Benchmark for C4H6N2O6 (P-1)

Volume: calculated: r²SCAN+rVV10 8.63 Å³/atom | lab: 9.17 Å³/atom (150 K, diffraction)